formula	symmetry	system	theory	remark	result	observed
Re4S3Se5	Cm	-	DFT (LDA)	doubtful: it includes the strain energy of another functional's geometry	formation energy per atom -0.4 eV atom⁻¹	-
ZnZrO3	Pm-3m	under 6 GPa pressure	PET-OMat-S (machine-learned potential)	-	average volume per atom 13 Å³/atom	-
HgZnPI	Pmm2	+2% (001) biaxial strain	DFT (LDA)	-	average electron effective mass 0.15 m₀	-
WMoO6	Cmm2	-1% [100] uniaxial strain	MACE-MPA-0 (machine-learned potential)	-	strain-induced change in total energy 0.582 meV atom⁻¹; uniaxial stress σ (positive in tension) -1.329 GPa	-
Ti2CoNi3Si6	Amm2	+3% uniaxial strain along [001]	MACE-MPA-0 (machine-learned potential)	doubtful: it relaxed to a cell whose proportions differ from the given one's by over 8%	strain-induced change in total energy 4.834 meV atom⁻¹; uniaxial stress σ (positive in tension) 3.833 GPa	-
CuAlTi2O6	R3	-2.25% equibiaxial strain in (0001), other strain components zero	AM05+U	doubtful	average electron effective mass 3.76 m₀	-
CaCd2	P6/mmm	-	SevenNet-l3i5 (machine-learned potential)	-	average volume per atom 26 Å³/atom	-
BiO2	I4_1/amd	-	DFT (LDA)	-	mean density of states in a window of roughly ±0.4 eV centred on EF 0.309 states/eV per atom	-
In2AlP2Sb	Imm2	+1.5% (100) biaxial strain	DFT (PBEsol)	-	longest In bond length in the first coordination shell 2.770 Å; strain along the (100) plane normal -0.960 %	-
cubic HfO2	Fm-3m	-	GW (G₀W₀@PBE)	-	calculated Eg^dir 5.091 eV	HfO2 (monoclinic, P21/c): smallest direct gap 5.61 eV (powder, 300 K, diffuse reflectance)
Ca2BiTaO6	I4/m	-	HSE06@PBE	-	calculated band gap 3.6 eV	-
cubic perovskite KNiF3	-	+1.2% [110] uniaxial strain	PBE+U	-	calculated band gap 5.1 eV	unstrained KNiF3 (cubic perovskite, Pm-3m): band gap 6.2 eV (approximate value)